DFT results

RbTaO3 (space group #221)
functional: HSE06
volume: 13.1 Å³/atom
expt.: RbTaO3 (C2/m): volume = 16.53 Å³/atom (diffraction)

CaOsN2 (space group #8), nonmagnetic calculation
functional: r2SCAN+rVV10
volume: 11.2 Å³/atom

Cs2AcBr5 (space group #62)
functional: HSEsol
volume: 39.0 Å³/atom

TaFe3B2 (space group #191)
functional: PBE
volume: 10.0 Å³/atom

Hg3O2F2 (space group P-1)
functional: r2SCAN+D4
volume: 16.8 Å³/atom

K3SnSb3 (space group #8)
functional: r2SCAN+rVV10
volume: 37.3 Å³/atom

KSrTiOsO6 (space group #216)
functional: r2SCAN+U
volume: 11.9 Å³/atom

BaPtSe3 (space group #194)
functional: r2SCAN
volume: 27.0 Å³/atom